Calculated properties

| crystal | experimental value | functional | V/N [Å³/atom] |
|---|---|---|---|
| rutile O2V | volume 9.77 Å³/atom (diffraction) | PBE | 10 |